Calculations on K5CuSb2 (space group R-3m) with PET-OMat-S (machine-learned potential) yield an atomic volume of 37 A^3/atom.

With MACE-MPA-0+D3(BJ) (machine-learned potential), we obtain for CsRbVF2Br4 (space group I-4m2) (remark: doubtful: it relaxed to a cell whose proportions differ from the given one's by over 8%) an atomic volume of 31 A^3/atom.

Calculations on μ-W6Fe7 with DFT-PBEsol (remark: doubtful) yield an atomic volume of 13 A^3/atom.

With DFT-PBEsol, we obtain for BaNiSiGe (space group Pm) an atomic volume of 20 A^3/atom.

Calculations on MoCo8 (space group I4/mmm) with EAM (force field) (remark: doubtful: it relaxed to a cell whose proportions differ from the given one's by over 8%) yield an atomic volume of 12 A^3/atom.

Calculations on SrBi2ZrO6 (space group R3) with DFT-PBEsol yield an atomic volume of 16 A^3/atom.

Calculations on Cd2Si (space group Fm-3m) with MS-PBEl yield an atomic volume of 22 A^3/atom.

With DFT-PBEsol, we obtain for PdAuIn (space group R-3m) an atomic volume of 19 A^3/atom.

Calculations on Ba2TiS3Se (space group Immm) with PET-OMat-S (machine-learned potential) yield an atomic volume of 27 A^3/atom.

With DFT-HSE06, we obtain for In2AlAs2Sb (space group I-4m2) an atomic volume of 28 A^3/atom.

Measurements on SnSe2 (P-3m1) find a volume of 25.64 Å³/atom (diffraction). Calculations on SnSe2 (space group Fdd2) with PET-OMat-S+D3(BJ) (machine-learned potential) yield an atomic volume of 34 A^3/atom.

With DFT-PBEsol, we obtain for Ba4Si3Ge9 (space group Cm) an atomic volume of 23 A^3/atom.

Calculations on Cu2ZrAs2 (space group P-3m1) with DFT-PBEsol yield an atomic volume of 17 A^3/atom.

Calculations on La3Pt2NiIn3 (space group P-62m) with DFT-r2SCAN yield an atomic volume of 23 A^3/atom.

With MACE-MPA-0 (machine-learned potential), we obtain for Li9SbAs2 (space group Immm) an atomic volume of 16 A^3/atom.

As measured, BaSe2 (C2/c) has a volume of 33.10 Å³/atom (diffraction). Calculations on BaSe2 (space group C2/c) with DFT (LDA) yield an atomic volume of 31 A^3/atom.

Calculations on SrScPt2Ga2 (space group P-3m1) with DFT-r2SCAN yield an atomic volume of 21 A^3/atom.

Calculations on Pt3PdCo2Si6 (space group Pmm2) with PET-OMat-S (machine-learned potential) yield an atomic volume of 14 A^3/atom.

Calculations on PdCu5Zn6 (space group Cmmm) with PET-MAD-S 1.6 (machine-learned potential) yield an atomic volume of 13 A^3/atom.

With DFT-r2SCAN, we obtain for Ag2In4AsPTe4 (space group C222) an atomic volume of 32 A^3/atom.

With DFT-r2SCAN, we obtain for CaAl2Te4 (space group P4/nbm) an atomic volume of 32 A^3/atom.

Calculations on ScRhAu2 (space group I4/mmm) with SevenNet-0 (machine-learned potential) (remark: doubtful: it relaxed to a cell whose proportions differ from the given one's by over 8%) yield an atomic volume of 17 A^3/atom.

Calculations on Ac4CuAg3O4SeS3 (space group Cm) with DFT-HSE06 yield an atomic volume of 20 A^3/atom.

Experiment gives UPt3 (P63/mmc) a volume of 17.62 Å³/atom (diffraction). Calculations on Ni3Sn-type UPt3 with DFT-PBEsol yield an atomic volume of 17 A^3/atom.

With PET-OMAD-S (machine-learned potential), we obtain for BaMgAuGa2 (space group Imm2) an atomic volume of 23 A^3/atom.

With DFT-r2SCAN, we obtain for Zn2PAt (space group I-42d) an atomic volume of 27 A^3/atom.

Calculations on monoclinic Sr2ScSbO6 with DFT-PBEsol yield an atomic volume of 13 A^3/atom.

Calculations on Mg3Pt2PdGa3 (space group P-62m) with DFT-r2SCAN yield an atomic volume of 17 A^3/atom.

With r²SCAN+D3(BJ), we obtain for VPd2Zn (space group P4/mmm) an atomic volume of 14 A^3/atom.

With DFT-PBEsol, we obtain for Ti2WCo3AlGe2 (space group Pm) an atomic volume of 13 A^3/atom.

With DFT-r2SCAN, we obtain for Ir4Pt4CuNi5 (space group P-1) an atomic volume of 13 A^3/atom.

Calculations on VCr8 (space group I4/mmm) with PET-OMat-S (machine-learned potential) yield an atomic volume of 12 A^3/atom.